[SevenNet-0+D3(BJ) (machine-learned potential)] SrRhO₆I in P312: volume = 14.3 Å³/atom
[PBEsol] LiAgScAlSe₄ in Ama2: volume = 24.8 Å³/atom
[r2SCAN] Pd₄AuCuSn₄ in Pm, +2.4% uniaxial strain along [010]: volume = 19.1 Å³/atom
[r2SCAN] Au₈In₂Bi in P-1, +0.8% biaxial strain in the (100) plane: volume = 20.3 Å³/atom
[HSE06] BaAu₂P₄ in Fddd, at 2 GPa: volume = 22.2 Å³/atom; vs experiment: BaAu2P4 (Fddd) at ambient pressure: volume = 22.54 Å³/atom (293 K, diffraction)
[r2SCAN+rVV10+SOC] Li4UO5 in I4/m, +2.25% biaxial strain in the (001) plane: volume = 10.1 Å³/atom
[PET-OMat-S (machine-learned potential)] Ca2Fe2N3 in C2/m: volume = 12.7 Å³/atom
[HSE06] In₂BiS in P4/mmm: volume = 26.6 Å³/atom
[HSE06] sodium oxide in P-3m1: volume = 19.9 Å³/atom; vs experiment: Na2O (Fm-3m): volume = 14.25 Å³/atom (diffraction)
[SevenNet-l3i5 (machine-learned potential)] Lu₂Sc₆SbAs₇ in Imm2: volume = 22.0 Å³/atom
[MACE-MPA-0 (machine-learned potential)] trinickel tetrasulfide in Fd-3m: volume = 15.2 Å³/atom; vs experiment: volume = 15.10 Å³/atom (diffraction)
[PBEsol] CaAgBi in P6₃mc, at 6 GPa: volume = 23.3 Å³/atom
[r2SCAN+D3(BJ)] AuPSe₂ in Pm: volume = 24.5 Å³/atom
[r2SCAN] Ba₂LaRuO₆ in R-3, +2% uniaxial strain along [0001]: volume = 15.8 Å³/atom; vs experiment: unstrained Ba2LaRuO6 (P-1): volume = 15.59 Å³/atom (diffraction)
[MS-PBEl] Lu₂IrCo in P4/mmm: volume = 18.2 Å³/atom
[HSE06] MnNi2In3 in P4/mmm, at 6 GPa: volume = 15.8 Å³/atom
[r2SCAN] Au₅Cu₃ in I4mm: volume = 15.4 Å³/atom
[rVV10] C6H14Cl4CoN2 in P21/c: volume = 10.5 Å³/atom; vs experiment: volume = 10.79 Å³/atom (120 K, diffraction)
[r2SCAN] VFe₂Pd₆ in Fmmm, -3% uniaxial strain along [001] (remark: doubtful): volume = 14.2 Å³/atom
[r2SCAN] Mn3Co2PtNi2 in Fmm2, +2.4% biaxial strain in the (001) plane (remark: doubtful: it relaxed to a cell whose proportions differ from the given one's by over 8%): volume = 12.9 Å³/atom
[Stillinger-Weber (force field)] HgZn₃S₃Te in P3m1: volume = 23.4 Å³/atom
[SOGGA] Sc₅Sb₄Te in I4/m: volume = 24.2 Å³/atom
[MACE-MPA-0 (machine-learned potential)] Ni₂AgPb in P4/mmm: volume = 15.7 Å³/atom
[r2SCAN] RuGa in Immm: volume = 14.2 Å³/atom; vs experiment: RuGa (Pm-3m): volume = 13.64 Å³/atom (diffraction)
[r2SCAN] Nb₃MoC₄ in R-3m: volume = 11.0 Å³/atom
[r2SCAN+D3(BJ)] HfOBr₂ in R3m, at 0.5 GPa: volume = 20.1 Å³/atom
[MACE-MPA-0 (machine-learned potential)] ScAg₅As in P4/mmm: volume = 19.8 Å³/atom
[r2SCAN] Ir₂Ni₂Ge₃Si in Pm, -1.5% biaxial strain in the (010) plane: volume = 14.2 Å³/atom
[GFN1-xTB (tight binding)] NbMo3Se7Te in P3m1: volume = 19.3 Å³/atom
[PET-MAD-S 1.6+D3(BJ) (machine-learned potential)] Hf₄SnS₃Se₇ in P3m1, -1.6% uniaxial strain along [1-100]: volume = 24.2 Å³/atom
[r2SCAN+D3(BJ)] SbTeSe₄ in C2/c: volume = 26.8 Å³/atom
[PBEsol] YPd₄Cu₂Ga in R-3m: volume = 15.1 Å³/atom